HSE06 gives KNaB2O4 (C2, no. 5) a calculated smallest direct gap of 5.90 eV and a calculated density of 2.36 g/cm³.

HSE06 gives NaLiO (P63/mmc, no. 194) a calculated smallest direct gap of 4.69 eV.

r2SCAN predicts that stibiotantalite (TaSbO4) has a calculated smallest direct gap of 3.47 eV. As measured, it has a band gap of 3.7 eV (powder, diffuse reflectance).

HSE06 gives half-Heusler LiZnSb a calculated smallest direct gap of 1.52 eV and a calculated density of 5.22 g/cm³. As measured, LiZnSb (GaGeLi type, P63mc) has a density of 5.222 g/cm³.

HSE06 gives LiSrLaCl6 (P3, no. 143) a calculated smallest direct gap of 6.07 eV.

HSE06 predicts that CrN (P63/mmc, no. 194) has a calculated smallest direct gap of 2.46 eV.

HSE06 gives YAl3O6 (C2/m, no. 12) a calculated smallest direct gap of 6.78 eV.

HSE06 predicts that LiGa(CN)4 (P-43m, no. 215) has a calculated smallest direct gap of 8.04 eV.

HSE06 gives HgSc2S4 (Fd-3m, no. 227) a calculated smallest direct gap of 1.13 eV.

r2SCAN gives VS3 (P21/m, no. 11) a calculated smallest direct gap of 0.81 eV.

HSE06 gives RbOCN (P4/mmm) a calculated smallest direct gap of 5.62 eV.

HSE06 predicts that Al2SeS2 (Cc, no. 9) has a calculated smallest direct gap of 3.21 eV.

HSE06 predicts that NbSCl3 (P2/c, no. 13) has a calculated smallest direct gap of 2.07 eV.

HSE06 gives Li5TaS4Br2 (Amm2, no. 38) a calculated smallest direct gap of 3.44 eV.

HSE06 gives LiMgVO4 (Imma) a calculated smallest direct gap of 4.91 eV. Experimentally, LiMgVO4 (Cmcm) has a band gap of 3.43 eV (powder, UV-Vis diffuse reflectance).

HSE06 gives NaZnPS4 (I-4) a calculated smallest direct gap of 4.38 eV, a calculated density of 2.40 g/cm³ and a formation energy with respect to competing phases of 19 meV/atom.

HSE06 gives Al2Te3 (Imm2, no. 44) a calculated smallest direct gap of 1.78 eV and a calculated E_gap with SO coupling of 1.74 eV. In experiments on Al2Te3 (phase not stated), the band gap is 2.4 eV. In experiments on Al2Te3 (wurtzite, P63mc), the optical gap is 2.2 eV (300 K).

HSE06 gives Li3Bi3Se2S4 (C2/m, no. 12) a calculated smallest direct gap of 1.36 eV.

HSE06 predicts that CdGaSbS (R3m) has a calculated smallest direct gap of 0.91 eV.

HSE06 gives HgCrO4 (Pmn21, no. 31) a calculated smallest direct gap of 3.46 eV.

r2SCAN predicts that Rb5TaCu2P4 (P21/c, no. 14) has a calculated smallest direct gap of 1.03 eV.

HSE06 gives CsAl(CO3)2 (R-3) a calculated smallest direct gap of 6.58 eV and a calculated density of 3.52 g/cm³.

HSE06 predicts that Rb2GeSe3 (C2/m, no. 12) has a calculated smallest direct gap of 2.57 eV.

HSE06 gives SrSiO3 (Pm-3m, no. 221) a calculated smallest direct gap of 5.41 eV.